DFT results

Crystal	Symmetry	System	Method	Remark	Result	experiment
Mo3VSeTe7	P3m1	I substituting for Te (site 6 of 7), 1 in 21	LDA	doubtful: the moment doesn't fit the electron count, so bands are partly filled on this k-mesh	total magnetic moment per cell 1.566 Bohr magnetons; largest local magnetic moment (spin contribution) 0.587 Bohr magnetons	-
intermetallic W2IrCo	P4/mmm	substitutional copper impurity at the cobalt site, 1 in 8	HSE06	-	DOS within ~0.4 eV of EF 0.365 states/eV per atom	-
platinum silicide (Pt2Si3)	P63/mmc	substitutional gold impurity at the silicon site (4-fold site), 1 in 18	MS-B86bl	-	DOS within ~0.4 eV of EF 0.266 states/eV per atom	-
Ag3TeSe3F	R3m	-	PBEsol	-	E_form -0.24 eV atom⁻¹	-
ScCuSSe (110) surface	C2/m	10.7 Å film	TASK	-	electron affinity χ 3.58 eV	-
iron bismuth fluoride (FeBi2F8)	C2/m	-	HISS	-	calculated energy separation between the highest filled and lowest empty states 4.084 eV; largest local magnetic moment (spin contribution) 3.583 Bohr magnetons	-
titanium tantalum silicide (Ti2TaSi6)	C222	-	PET-OMAD-S (machine-learned potential)	-	G_VRH 106.2 GPa; Hill-averaged Young's modulus 258.2 GPa; maximum zone-centre phonon frequency ω_max of the modelled cell 388.8 cm^-1; Poisson's ratio (Hill) 0.215; longitudinal sound velocity vl (polycrystalline) 7.059 km/s; polycrystalline shear wave velocity 4.251 km/s	-
RbO3	P21/c	(001) surface, 7.4 Å film	HSE06	-	calculated energy gap 1.35 eV	-
MgYSn2	I-42m	-	r2SCAN	-	unit-cell parameter a 8.181 Å; length of lattice vector c 11.95 Å	-
ordered In0.625Ga0.375Te	I4/mmm	neutral indium antisite on the tellurium site (next to 1 Ga and 5 In), 32-atom cell, from the pure elements	LDA	doubtful: it includes the strain energy of another functional's geometry	E_f 0.99 eV	-
Li2BaCaP2	P-3m1	(11-20) surface, 8.8 Å film	PBEsol	-	surface energy γ 0.75 J/m2	-
calcium magnesium germanide (CaMg4Ge3)	P4/mmm	-	TM	-	DOS within ~0.4 eV of EF 0.211 states/eV per atom	-
CrMo2CN2 (11-20) surface	P-6m2	7.0 Å film	r2SCAN	-	electron work function 4.45 eV	-
WPt3CuAg	I4/mmm	-	PET-OMAD-S (machine-learned potential)	-	G_VRH 78.99 GPa; Hill-averaged Young's modulus 210.4 GPa; maximum zone-centre phonon frequency ω_max of the modelled cell 205.9 cm^-1; enthalpy of mixing ΔH_mix from the P4/mmm end members WPt3Cu2 and WPt3Ag2 27.15 meV per atom; Poisson's ratio (Hill) 0.332; longitudinal sound velocity vl (polycrystalline) 4.216 km/s	-
intermetallic Au4AgZn2Al	R-3m	-	AM05	-	DOS within ~0.4 eV of EF 0.261 states/eV per atom	-
scandium zinc aluminum germanide (Sc3ZnAl3Ge2)	P31m	neutral germanium monovacancy, 27-atom cell	PBEsol	-	DOS within ~0.4 eV of EF 0.553 states/eV per atom	-
tetragonal spinel ZnV2O4	-	-	LDA+U	-	DOS within ~0.4 eV of EF 0.413 states/eV per atom; largest local magnetic moment (spin contribution) 1.745 Bohr magnetons	ordered moment = 0.65 μB (for V, 1.8 K, neutron powder diffraction)
rhodium indium phosphide (Rh2InP)	Pmmn	(100) facet, 3.5 Å film	PET-OMAD-S (machine-learned potential)	-	surface energy γ 1.31 J/m2	-
ordered GaTe0.5S0.5	-	substitutional zinc impurity at the gallium site (next to 1 Ga, 1 S and 2 Te) in a sheet, 1 in 16	HSE06	doubtful	IP 5.87 eV	-
BaPd6Ge4	P-6m2	In substituting for Ge (9-fold site), 1 in 12	r2SCAN	-	DOS within ~0.4 eV of EF 0.393 states/eV per atom	-
La5In3	I4/mcm	(101) surface, 5.5 Å film	r2SCAN	-	surface energy γ 0.79 J/m2	-
tin platinum selenide (SnPt3Se8)	P-3m1	neutral platinum antisite on the selenium site (site 1 of 4), 36-atom cell, from the pure elements	optB88-vdW	doubtful: it includes the strain energy of another functional's geometry	E_f 0.96 eV	-
tantalum tungsten selenide (TaWSe4)	Pmma	atomically thin sheet, 1 layer	HISS	-	DOS within ~0.2 eV of EF 0.344 states/eV per atom	-
intermetallic ScPdAg	I4mm	substitutional cobalt impurity at the palladium site, 1 in 9	r2SCAN	-	DOS within ~0.4 eV of EF 0.511 states/eV per atom; DOS spin polarization near EF -1.31 %; total magnetic moment per cell 1.632 Bohr magnetons; largest local magnetic moment (spin contribution) 1.875 Bohr magnetons	-